{"compound": "ordered Cd0.75Zn0.25Se0.25Te0.75", "space_group": "Pm, monoclinic", "system": "neutral zinc vacancy defect (VZn), supercell size: 32 atoms", "method": "HSE06", "calculated max. energy gap near E_F [eV]": 1.521, "calculated energy of the lowest unoccupied state relative to the highest occupied state [eV]": 0.000}
{"compound": "GdAlO3 perovskite", "system": "nickel substituting for aluminum (NiAl), on 1 of 8 sublattice sites", "method": "HSE06", "remark": "doubtful", "calculated max. energy gap near E_F [eV]": 2.534, "experimental value": "undoped GdAlO3 (Pnma): optical gap = 7.08 eV (host exciton energy)"}
{"compound": "TiSnPt2Se8", "system": "Al substituting for Pt (site 1 of 2) in a sheet, 1 in 6", "method": "mBEEF", "calculated max. energy gap near E_F [eV]": 0.780, "calculated energy of the lowest unoccupied state relative to the highest occupied state [eV]": 0.000}
{"compound": "monoclinic Ga2S3", "space_group": "Cc, monoclinic", "system": "arsenic substituting for sulfur (AsS) (site 1 of 3), on 1 of 24 sublattice sites", "method": "B3PW91", "remark": "doubtful", "calculated max. energy gap near E_F [eV]": 1.532, "experimental value": "undoped Ga2S3 (Cc): band gap = 3.2 eV"}